{"compound": "InTe", "space_group": "P-3m1", "method": "HSEsol", "calculated minimum vertical band gap [eV]": 0.666, "lab value": "InTe (I4/mcm): band gap 0.22 eV (polycrystal, optical absorption)"}
{"compound": "SrPb3S4", "space_group": "Cmmm", "method": "DFT (PBEsol)", "B_0 [GPa]": 58}
{"compound": "Mg2Si2Bi3Sb", "space_group": "C2", "method": "DFT (PBEsol)", "B_0 [GPa]": 39}
{"compound": "SrN3Br", "space_group": "P2_1/m", "method": "PET-MAD-S 1.6+D3(BJ) (machine-learned potential)", "formation energy [eV atom⁻¹]": -1.0}
{"compound": "Zr2Co2NiPd", "space_group": "C2/m", "method": "SevenNet-0 (machine-learned potential)", "B_0 [GPa]": 173}
{"compound": "Cs2Ni4Se3S", "space_group": "Amm2", "method": "DFT (PBEsol)", "remark": "without LO-TO splitting", "maximum zone-center phonon frequency (no LO-TO splitting) [cm^-1]": 306}
{"compound": "CaAuAs", "space_group": "P6_3mc", "method": "r²SCAN-L", "cell volume per atom [A^3/atom]": 23}
{"compound": "Pd2InSn", "space_group": "P4/mmm", "system": "lattice fixed to that of Pd2InAl", "method": "DFT (r2SCAN)", "remark": "doubtful", "Fermi velocity averaged over the Fermi surface [10⁵ m/s]": 8.400, "Drude plasma energy ħω_p along the c axis [eV]": 6.782}
{"compound": "Ti2Cr", "space_group": "Cmcm", "system": "-1.5% biaxial strain in the (001) plane", "method": "DFT (r2SCAN)", "calculated E_gap [eV]": 0.0}
{"compound": "Zn2Cd3SSe4", "space_group": "Imm2", "system": "+0.75% isotropic strain within the (001) plane", "method": "DFT (r2SCAN)", "cell volume per atom [A^3/atom]": 26}
{"compound": "Zn3SeTeS", "space_group": "Cc", "method": "DSH", "calculated E_gap [eV]": 2.6}
{"compound": "Sb2Te2O7", "space_group": "C2/m", "method": "DFT (PBEsol)", "remark": "doubtful", "harmonic mean of the directional hole effective masses [m₀]": 1.656}